First-principles data

PW91 run on Ni6BSi2 (space group P-62m, no. 189) finished: electronic DOS in a window of about ±0.2 eV centered on the Fermi energy = 0.468 states/eV per atom
PBE run on 2H-ScCuO2 (space group P63/mmc) (remark: without LO-TO splitting) finished: highest phonon wavenumber at q = 0 (without LO–TO splitting) = 711 cm^-1
SevenNet-0+D3(BJ) (machine-learned potential) run on ordered Na0.25Li0.75H (space group Pmmm, no. 47) finished: volume per atom = 8.6 Å3/atom
EAM (force field) run on FePd3 (space group Pmmm, no. 47) finished: volume per atom = 14.0 Å3/atom
PBEsol run on Al2B3N4P (space group Imm2, no. 44) (remark: doubtful) finished: hole effective mass (harmonic mean over directions) = 0.393 m0
PBE run on ZrMnAl (space group Amm2, no. 38) finished: formation energy = -0.35 eV per atom
PBE run on Hf4Zr2C3N3 (space group Cm), +1.2% biaxial strain in the (010) plane finished: volume per atom = 12.6 Å3/atom
PBE run on MnTe, isolated sheet, in the unit cell of CuTe finished: electronic DOS in a window of about ±0.2 eV centered on the Fermi energy = 0.781 states/eV per atom, spin polarization near the Fermi level = 8.43 %, largest local magnetic moment (spin contribution) = 1.779 μB
LAK run on GePb4C (space group P3m1, no. 156) finished: electronic DOS in a window of about ±0.2 eV centered on the Fermi energy = 0.347 states/eV per atom
r2SCAN run on MnFePt6 (space group P4/mmm) finished: largest local magnetic moment (spin contribution) = 4.040 μB
GLLB-SC run on CuPt-ordered GaP0.5As0.5, (0001) biaxial strain, ε = +0.75% finished: hole effective mass (harmonic mean over directions) = 0.149 m0
PBEsol run on SrCd2Ag (space group P4/mmm, no. 123) finished: elastic stiffness c33 = 72.34 GPa, elastic stiffness c44 = 29.71 GPa, isotropic Poisson ratio (VRH) = 0.314
WC run on TaWMo2As4 (space group P-6m2) finished: formation energy = 0.44 eV per atom
PBE run on CoNi3Si8 (space group C2/m), +0.5% uniaxial strain along [010] finished: electronic DOS in a window of about ±0.4 eV centered on the Fermi energy = 0.193 states/eV per atom
LDA run on Ag2PbSnO4 (space group P-3m1, no. 164), at 4 GPa finished: electronic DOS in a window of about ±0.2 eV centered on the Fermi energy = 0.318 states/eV per atom
WC run on Mg2Mn3O8 (space group C2/m, no. 12) finished: largest local magnetic moment (spin contribution) = 2.708 μB
PBE run on Sr2AlNbO6 (space group P4/mmm) finished: formation energy = -2.97 eV per atom
PBEsol run on InGa3N2As2 (space group Pm, no. 6) finished: volume per atom = 17.4 Å3/atom
PBE run on rutile FeF2 (remark: not the ground state) finished: volume per atom = 12.6 Å3/atom [lab value: volume = 12.16 Å³/atom (diffraction)]
PBEsol0 run on AgCuSe (space group Cmcm, no. 63) (remark: doubtful) finished: calculated lowest direct bandgap = 1.308 eV
PBE+U run on EuPt2Se3 (space group P41212) finished: total magnetic moment per atom = 1.17 μB per atom
PBEsol run on MgAgN (space group Pnma, no. 62), -1.6% [100] uniaxial strain finished: longest Mg bond length in the first coordination shell = 2.245 Å, mean strain normal to the load axis = 0.667 %
PBE run on La2ScAlO6 (space group R-3, no. 148), (0001) biaxial strain, ε = +1% finished: calculated lowest direct bandgap = 4.347 eV
LDA run on Ge2As2STe4 (space group R3m, no. 160), (0001) biaxial strain, ε = +1% finished: calculated lowest direct bandgap = 0.429 eV